DFT results

[r2SCAN+U] CuMn3O4 (space group C2/m): cell volume per atom = 12.5 Å^3/atom
[r2SCAN+U] monoclinic ZrV2O5 (space group C2/c, monoclinic): cell volume per atom = 11.1 Å^3/atom
[r2SCAN+U] triclinic Ni2MoO6 (space group P1, triclinic): cell volume per atom = 12.6 Å^3/atom
[r2SCAN+U] monoclinic VO2 (space group P2_1/c, monoclinic): cell volume per atom = 11.0 Å^3/atom; vs expt.: volume = 9.79 Å³/atom (diffraction)
[r2SCAN+rVV10] monoclinic MoRuAs2 (space group P2_1, monoclinic): cell volume per atom = 15.5 Å^3/atom
[DFT-r2SCAN] tetragonal BaFe2Se4 (space group I422, tetragonal): cell volume per atom = 28.1 Å^3/atom
[r2SCAN+U+rVV10] Bi3NiO6 (space group P-1): cell volume per atom = 14.7 Å^3/atom
[DFT-r2SCAN] orthorhombic SrYO(BO3) (space group Pnma, orthorhombic): cell volume per atom = 13.7 Å^3/atom
[r2SCAN+rVV10] orthorhombic P12O25 (space group Pmn2_1, orthorhombic): cell volume per atom = 11.9 Å^3/atom
[DFT-r2SCAN] triclinic CeV3O9 (space group P-1, triclinic): cell volume per atom = 12.9 Å^3/atom
[r2SCAN+U] Ag3NiNbO5 (space group P-1): cell volume per atom = 13.6 Å^3/atom
[DFT-r2SCAN] tetragonal Sc3FeCo2 (space group P4/mmm, tetragonal): cell volume per atom = 16.1 Å^3/atom
[r2SCAN+U] ZrTiO3 (space group Cc): cell volume per atom = 12.1 Å^3/atom
[DFT-r2SCAN] AlN (space group P63/mmc): cell volume per atom = 8.4 Å^3/atom; vs expt.: AlN (P63mc): volume = 10.43 Å³/atom (diffraction)
[DFT-r2SCAN] Ti2Mn3Al (space group Cmcm): cell volume per atom = 14.8 Å^3/atom
[DFT-r2SCAN] orthorhombic Mg2CoSe3 (space group Cmc2_1, orthorhombic): cell volume per atom = 24.8 Å^3/atom
[DFT-r2SCAN] monoclinic ScAlTiO5 (space group P2_1/c, monoclinic): cell volume per atom = 10.3 Å^3/atom
[DFT-PBEsol] orthorhombic Nb8V10Sn5SbH2 (space group Pmmm, orthorhombic): cell volume per atom = 15.4 Å^3/atom
[r2SCAN+rVV10] monoclinic InGaTe3 (space group Cm, monoclinic): cell volume per atom = 33.6 Å^3/atom
[DFT-r2SCAN] tetragonal V6ZnSn (space group P4/mmm, tetragonal): cell volume per atom = 14.8 Å^3/atom
[r2SCAN+U] Co3(AsO4)2 (space group P-1): cell volume per atom = 12.2 Å^3/atom
[r2SCAN+rVV10] monoclinic Au2(O2)F6 (space group C2/m, monoclinic): cell volume per atom = 14.6 Å^3/atom
[DFT-r2SCAN] monoclinic CuIn2GaO5 (space group C2/m, monoclinic): cell volume per atom = 13.0 Å^3/atom
[DFT-r2SCAN] cubic Co7Ge2 (space group Im-3m, cubic): cell volume per atom = 11.4 Å^3/atom
[DFT-r2SCAN] InIr2O6 (space group P21/m): cell volume per atom = 11.5 Å^3/atom
[r2SCAN+U] Lu2NiO5 (space group Pnma): cell volume per atom = 11.7 Å^3/atom
[DFT-r2SCAN] Tl4TiO4 (space group C2/m): cell volume per atom = 25.1 Å^3/atom
[r2SCAN+U] monoclinic FrFe2Cl7 (space group C2/m, monoclinic): cell volume per atom = 27.8 Å^3/atom
[r2SCAN+rVV10] tetragonal In2SnO4 (space group I4/mmm, tetragonal): cell volume per atom = 14.9 Å^3/atom
[DFT-r2SCAN] orthorhombic Pt3Si (space group Cmcm, orthorhombic): cell volume per atom = 15.4 Å^3/atom
[DFT-r2SCAN] Hf3Mn2GaN (space group Fd-3m): cell volume per atom = 15.5 Å^3/atom
[r2SCAN+rVV10] cubic V3FeCo4 (space group Im-3m, cubic): cell volume per atom = 11.8 Å^3/atom